With AM05, we obtain for ordered Zr₀.₅Ti₀.₅Si₂ in No. 38 (remark: doubtful: it includes the strain energy of another functional's geometry) an E_f of -0.74 eV atom⁻¹.

Calculations on Li₂CuN in No. 156 (+3% uniaxial strain along [11-20]) with DFT-PBEsol yield an average lateral strain of -0.591 %.

With HSE03, we obtain for YScAl₂N₄ in No. 25 (-2% biaxial strain in the (001) plane) a theoretical band-gap energy of 1.53 eV.

With DFT-PBEsol, we obtain for ordered MgS₀.₅Se₀.₅ in No. 115 (+2% biaxial strain in the (001) plane) a lattice strain Δd/d_0 of the (001) planes of -3.075 %.

Calculations on TiVGe₄ in No. 22 with DFT-r2SCAN yield an electronic DOS in a window of about ±0.2 eV centered on the Fermi energy of 0.398 states/eV per atom.

Calculations on rubidium trisulfide (Rb₂S₃) in No. 36 (on the lattice of Cs2S3) with PET-MAD-S 1.6 (machine-learned potential) yield a lowest optical-branch frequency at the BZ center (negative for an imaginary mode) of 35.00 cm^-1.

With DFT-r2SCAN, we obtain for In₂GaAlS₆ in No. 146 an average electron effective mass of 0.13 mₑ.

Calculations on InAgO in P4/mmm with DFT (LDA) yield a volume per atom of 16.4 Å³ per atom.

Calculations on Li2InSn in Fm-3m with DFT-PBEsol yield a density ρ of 5.394 g cm⁻³, an average distance from each atom to its closest neighbor of 2.914 angstrom, a lattice parameter a of 6.729 angstrom and an average Sn-site bond length (8 nearest neighbors) of 2.914 angstrom.

With DFT-r2SCAN, we obtain for MgCdAl₄O₈ in No. 216 a bulk modulus of 202 GPa.

In experiments on ReSTe (F-43m), the volume is 21.19 Å³/atom (diffraction). Calculations on ReSTe in No. 216 with SevenNet-0 (machine-learned potential) yield a volume per atom of 22.8 Å³ per atom.

With DFT (LDA), we obtain for ZrPCl in No. 156 (+2.4% biaxial strain in the (0001) plane, other dimensions held) a total energy per atom referenced to zero strain of 10.23 meV per atom and an average in-plane stress (σ_xx + σ_yy)/2 (tensile > 0) of 2.953 GPa.

Calculations on Tl₃Br₂I in No. 187 (+0.5% uniaxial strain along [0001]) with DFT-PBEsol (remark: without LO-TO splitting) yield a highest-frequency Γ mode without LO–TO splitting of 109 cm^-1.

With DFT (LDA), we obtain for ordered Hf₀.₅Ti₀.₅Se₂ in No. 7 (remark: doubtful: the gap is so narrow that the bands may be inverted) a direction-averaged hole mass m_h (harmonic mean) of 0.366 mₑ.

With optB88-vdW, we obtain for MgAgZnPb in F-43m an electronic DOS in a window of about ±0.2 eV centered on the Fermi energy of 0.469 states/eV per atom and an avg. Fermi velocity v_F of 10.71 10⁵ m/s.

With DFT-PBEsol, we obtain for Fe₂Pt₃Co₃ in No. 99 a magnetization M of 1.45 μB per atom.

With GW (G0W0@PBE), we obtain for Y2O2Te in I4/mmm (+2% biaxial strain in the (001) plane) a theoretical direct band gap of 3.224 eV.

Calculations on KLaTi₂O₆ in No. 225 (on the lattice of KLaHf2O6) with DFT-r2SCAN yield a G_Hill of 71.36 GPa, an E_VRH of 169.9 GPa, a single-crystal elastic constant C11 of 161.4 GPa, a single-crystal elastic constant C12 of 56.34 GPa and a single-crystal elastic constant C44 of 87.61 GPa.

Experimentally, SrMoO3 (Pm-3m) has a formation enthalpy of -295.6 kcal/mol (298 K). With DFT-r2SCAN, we obtain for cubic perovskite strontium molybdate(IV) (remark: doubtful: it includes the strain energy of another functional's geometry) an E_f of -2.65 eV atom⁻¹.

Calculations on theta-CuGa2 in P4/mmm (+1.5% biaxial strain in the (001) plane) with DFT (LDA) yield a lattice strain Δd/d_0 of the (001) planes of -1.110 %.

Calculations on ordered Sn₀.₂₅Ge₀.₇₅O₂ in No. 12 (-0.5% biaxial strain in the (001) plane) with PBE0@PBE yield a theoretical direct band gap of 3.424 eV.

Calculations on cristobalite-type boron phosphate (+1.5% biaxial strain in the (001) plane) with DFT-r2SCAN (remark: without LO-TO splitting) yield a highest-frequency Γ mode without LO–TO splitting of 1134 cm^-1.

Calculations on Sn₂SiGeO₈ in No. 47 with PET-MAD-S 1.6+D3(BJ) (machine-learned potential) yield a volume per atom of 10.3 Å³ per atom.

With DFT-PBEsol, we obtain for NbVO₅ in No. 8 a theoretical band-gap energy of 1.60 eV.